First-principles data

Task: estimate the GGA-PBEsol result for SrAu2ZnSn [I-4m2] (remark: without LO-TO splitting).
Answer: highest phonon wavenumber at q = 0 (without LO–TO splitting) 155 cm-1

Q: What does LDA give for As4CdGa2Sn [I-42m, No. 121] (remark: without LO-TO splitting)?
A: The highest phonon wavenumber at q = 0 (without LO–TO splitting) is 248 cm-1.

Q: What does PET-OMat-S (machine-learned potential) give for Al6MoTi4W [C2/m, No. 12] (+1.6% axial strain in the [010] direction) (remark: without LO-TO splitting)?
A: The highest phonon wavenumber at q = 0 (without LO–TO splitting) is 349 cm-1.

Task: estimate the GGA-PBEsol result for AlGa2N2P [Imm2, No. 44] (+1.5% (100) biaxial strain) (remark: without LO-TO splitting).
Answer: highest phonon wavenumber at q = 0 (without LO–TO splitting) 618 cm-1

Task: estimate the GGA-PBEsol result for NaRbS2Zn [C2/c, No. 15] ([010], [100] shear strain component = +3.6%) (remark: without LO-TO splitting).
Answer: highest phonon wavenumber at q = 0 (without LO–TO splitting) 328 cm-1

Q: What does r²SCAN give for C3Si2W [Imm2, No. 44] ([001] axis strained by +1.5%, remaining dimensions unchanged) (remark: without LO-TO splitting)?
A: The highest phonon wavenumber at q = 0 (without LO–TO splitting) is 761 cm-1.

Task: estimate the rVV10 result for AlBr5H2 [P1, No. 1] (remark: without LO-TO splitting).
Answer: highest phonon wavenumber at q = 0 (without LO–TO splitting) 2253 cm-1

Task: estimate the r²SCAN result for Al2Pd [Fm-3m, No. 225] (remark: without LO-TO splitting).
Answer: highest phonon wavenumber at q = 0 (without LO–TO splitting) 280 cm-1

Q: What does r²SCAN give for Ge2O8SnTi [Imm2, No. 44] (remark: without LO-TO splitting)?
A: The highest phonon wavenumber at q = 0 (without LO–TO splitting) is 830 cm-1.

Task: estimate the GGA-PBEsol result for beryllium selenide (BeSe) [P42/mnm, No. 136] (-2% axial strain in the [001] direction) (remark: without LO-TO splitting).
Answer: highest phonon wavenumber at q = 0 (without LO–TO splitting) 581 cm-1
In the lab, BeSe (F-43m) shows a highest zone-centre phonon of 501 cm⁻¹ (film, Raman scattering).

Q: What does r2SCAN+D3(BJ) give for TaSe2 [R-3m] (remark: without LO-TO splitting)?
A: The highest phonon wavenumber at q = 0 (without LO–TO splitting) is 269 cm-1.

Task: estimate the LDA result for CuTa3 [Cmmm, No. 65] (remark: without LO-TO splitting).
Answer: highest phonon wavenumber at q = 0 (without LO–TO splitting) 219 cm-1